Simulation summary

According to WC, Pd1 Te5 (C2/m, No. 12) (+2% biaxial strain in the (001) plane, other dimensions held) has an electronic DOS in a window of about ±0.2 eV centered on the Fermi energy of 0.167 states/eV per atom.
According to PET-OMAD-S (machine-learned potential), Au6 Bi1 In5 (R32, No. 155) has a V/N of 22 Å³/atom.
According to PBEsol, In1 Ir1 Li1 Nb1 (F-43m, No. 216) has a bulk modulus of 170 GPa.
At the HSE06 level, Cl6 Cs2 Na1 Yb1 (Fm-3m, No. 225) (remark: 4f levels left out) shows a computed min. direct gap of 6.781 eV.
At the PET-MAD-S 1.6+D3(BJ) (machine-learned potential) level, AgCd2AlTe4 (I-42m) shows a Voigt–Reuss–Hill shear modulus of 13.63 GPa, a VRH-averaged elastic modulus E of 37.07 GPa, a single-crystal elastic constant C11 of 54.83 GPa, a single-crystal elastic constant C12 of 38.98 GPa, a single-crystal elastic constant C13 of 38.67 GPa and a single-crystal elastic constant C33 of 53.39 GPa.
According to GFN1-xTB (tight binding), Al2 Ga5 N7 (Imm2, No. 44) (Imm2 order with 43% unlike pairs) has a relative energy taking the Imm2 atomic ordering with 29% unlike-species pairs as zero of -6.778 meV atom⁻¹.
According to PBEsol, Ca2 Cu1 O6 Ru1 (R3, No. 146) (on the lattice of Ca2RuAgO6) has an average nearest-neighbor distance ⟨d_NN⟩ of 1.975 Å and a mean distance d_avg of the 6 nearest atoms from the Cu site of 2.268 Å.
According to PBEsol, Ba2 Cu1 S6 U1 (Fm-3m, No. 225) has a V/N of 23 Å³/atom.
According to PBEsol, Heusler MnNi2Sb (Fm-3m, No. 225) (+2% uniaxial strain along [001], other dimensions held) has an electronic DOS in a window of about ±0.2 eV centered on the Fermi energy of 0.566 states/eV per atom, an average v_F of 4.405 10⁵ m/s, a spin polarization near the Fermi level of -11.47 %, a largest single-site spin moment (m_max) of 3.531 μ_B, an energy relative to the unstrained structure of 2.347 meV atom⁻¹ and a σ (uniaxial, tension positive) of 3.039 GPa.
According to vdW-DF-C09, Ga1 Lu1 O3 (Pm-3m, No. 221) has a bulk modulus of 198 GPa.
At the PET-OMat-S (machine-learned potential) level, Al5 Co1 Ru5 Ti1 (I-4m2, No. 119) (remark: without LO-TO splitting) shows a top zone-centre optical mode of 344 cm-1.
According to HSE06, Cr10 Re1 W1 (P-1, No. 2) has an E_f of 0.9 eV per atom.
At the r2SCAN level, LuFeZn4 (F-43m) shows a V/N of 15 Å³/atom.
According to RPA@r2SCAN, Rh1 Ti2 (I4/mmm, No. 139) has an E_f of -0.6 eV per atom.
At the HSE06 level, Pd1 Si1 Ti1 (P-62m, No. 189) shows a frequency of the lowest Γ-point optical mode (negative values denote imaginary frequencies) of 99.61 cm-1.
At the PET-MAD-S 1.6 (machine-learned potential) level, Mg4Sn3GeP8 (P1) shows a bulk modulus of 60 GPa.
At the PBEsol level, Al5 As5 In1 Sb1 (Cm, No. 8) shows a computed band gap of 0.9 eV.
At the PBEsol+D3(BJ) level, BaSb (P63/mmc) shows an electronic DOS in a window of about ±0.2 eV centered on the Fermi energy of 1.290 states/eV per atom and an average v_F of 3.051 10⁵ m/s.
According to PBEsol, manganese(II) hexafluorotitanate (Fm-3m, No. 225) has a frequency of the lowest Γ-point optical mode (negative values denote imaginary frequencies) of -50.26 cm-1.
At the evGW0@r2SCAN level, Ba2 O2 S2 Ti1 (P21/m, No. 11) shows a computed band gap of 5.1 eV.
At the SevenNet-0 (machine-learned potential) level, W4Cr3 (R-3m) shows a single-crystal elastic constant C44 of 38.43 GPa, a ν_H of 0.422, a longitudinal acoustic velocity (polycrystalline average) of 4.816 km/s, a S-wave velocity of the polycrystalline material of 1.768 km/s and an elastic-constant Debye temperature T_D of 244.8 K.
In experiments on CrSi2 (P6222), the smallest direct gap is 0.67 eV (optical absorption). At the LC-ωPBE level, hexagonal chromium disilicide shows a computed min. direct gap of 6.132 eV.
According to v2-sregTM, Co2 Pt1 (C2/m, No. 12) (no spin) has an electronic DOS in a window of about ±0.4 eV centered on the Fermi energy of 2.057 states/eV per atom.
At the r2SCAN+D3(BJ) level, Cd1 Ga1 In1 O4 (R3m, No. 160) shows an E_f of -1.8 eV per atom.
At the PET-OMat-S (machine-learned potential) level, Ir1 Lu1 Si3 (I4mm, No. 107) (remark: without LO-TO splitting) shows a top zone-centre optical mode of 429 cm-1.
At the LDA level, chalcopyrite-type CuPN2 shows a V/N of 9 Å³/atom.
At the HLE17 level, Ag3 Sn1 Sr4 (Pmm2, No. 25) shows an electronic DOS in a window of about ±0.2 eV centered on the Fermi energy of 0.699 states/eV per atom.
As measured, unstrained SrSiO3 (C2/c) has a volume of 14.87 Å³/atom (293 K, diffraction). At the PBEsol level, cubic perovskite strontium metasilicate (-1.5% biaxial strain in the (001) plane) shows a V/N of 10 Å³/atom.
At the SevenNet-0 (machine-learned potential) level, Ca1 Cu1 O2 (P21/m, No. 11) (at 6 GPa) shows a V/N of 12 Å³/atom.
At the HSE06 level, cadmium aluminum oxide (P21/m, No. 11) (+2% biaxial strain in the (001) plane, other dimensions held) shows a computed band gap of 4.1 eV.
At the HISS level, Ta1 V7 (I4/mmm, No. 139) (at 8 GPa) shows a V/N of 13 Å³/atom.
According to GW (G0W0@PBE), Zn2SnHfO6 (R3) has a computed min. direct gap of 4.317 eV.